Calculated properties

hybrid DFT (HSE06) gives Cu2AlGaO4 (P-3m1) (1 + 1 superlattice) a calculated electronic band gap of 2.87 eV. In the lab, CuAl0.5Ga0.5O2 (alloy, R-3m) shows a band gap of 2.84 eV (optical absorption).
DFT (r2SCAN) predicts that cesium potassium silver fluoride (CsKAgF$_5$) (Pmmm) (SL with (m, n) = (3, 3)) has a density of 3.874 g/cm^3, a mean NN distance of 2.282 Å, a cell parameter a of 4.307 Å, a unit-cell edge length b of 6.013 Å, a c-axis length of 18.61 Å and an average distance from Cs to its 10 nearest neighbors of 3.128 Å.
LAK gives indium niobium vanadium oxide (In$_2$NbVO$_8$) (C2/m) (SL with (m, n) = (2, 2)) a hole effective mass (harmonic mean over directions) of 1.762 mₑ.
hybrid DFT (HSE06) gives Ir$_3$SiGe (P2/m) (SL with (m, n) = (1, 1)) a calculated electronic band gap of 0.00 eV.
PBEsol+DMFT gives intermetallic NbNi (P4/mmm) a largest local d moment surviving at long times in the paramagnet of 0.111 μ_B, a largest unscreened (instantaneous) d-shell local moment of 1.744 μ_B and a mass enhancement m*/m of 1.265.
MS-PBEl gives ordered Rb$_{0.5}$K$_{0.5}$CuC$_2$ (P-4m2) (SL with (m, n) = (1, 1)) a mean atomic volume of 25.8 Å³ per atom.
optB88-vdW gives MgHgCd2Se4 (P2221) (2 + 2 superlattice) a m$_e$* of 0.06 mₑ.
PET-OMat-S (machine-learned potential) predicts that β-Cr2N (P-31m) has a formation energy of -0.44 eV atom⁻¹. Experiment gives it a formation enthalpy of -31 kcal/mol.